At the r²SCAN level, Re3Ni in P63/mmc shows an atomic volume of 13.6 Å³ per atom.

According to GGA-PBEsol, Sr2SbH2 in I4/mmm has an atomic volume of 21.8 Å³ per atom.

According to r²SCAN, Li2SnF6 in P-31m has an atomic volume of 10.6 Å³ per atom.

At the GGA-PBEsol level, elpasolite Cs2NaLuCl6 in Fm-3m shows an atomic volume of 29.6 Å³ per atom.

According to r²SCAN, ordered Mg0.75Zn0.25 in P63/mmc has an atomic volume of 19.5 Å³ per atom.

According to r2SCAN+rVV10, KMgAs in P63/mmc has an atomic volume of 28.9 Å³ per atom.

According to r²SCAN, half-Heusler LiMgSb in F-43m has an atomic volume of 24.3 Å³ per atom.

According to GGA-PBEsol, NaLiS in P4/nmm has an atomic volume of 17.2 Å³ per atom.

In experiments on YNiSb (F-43m), the volume is 20.96 Å³/atom (diffraction). At the r2SCAN+rVV10 level, YNiSb in F-43m shows an atomic volume of 20.9 Å³ per atom.

In experiments on Sc2Pt3Si2 (Pbam), the volume is 15.87 Å³/atom (298 K, diffraction). At the r²SCAN level, Sc2Pt3Si2 in Pbam shows an atomic volume of 16.0 Å³ per atom.

As measured, RbLuSe2 (R-3m) has a volume of 29.06 Å³/atom (153 K, diffraction). According to r2SCAN+rVV10, RbLuSe2 in R-3m has an atomic volume of 29.1 Å³ per atom.

At the r²SCAN level, BaPtIn3 in I4mm shows an atomic volume of 27.0 Å³ per atom.

At the r2SCAN+rVV10 level, NaSbSe2 in C2/c shows an atomic volume of 26.4 Å³ per atom.

At the r²SCAN level, CeHg2Cd in Fm-3m shows an atomic volume of 24.7 Å³ per atom.

In experiments on RbLaSe2 (R-3m), the volume is 33.60 Å³/atom (153 K, diffraction). At the r2SCAN+rVV10 level, RbLaSe2 in R-3m shows an atomic volume of 33.7 Å³ per atom.

At the r²SCAN level, ErPtSi in Pnma shows an atomic volume of 18.1 Å³ per atom.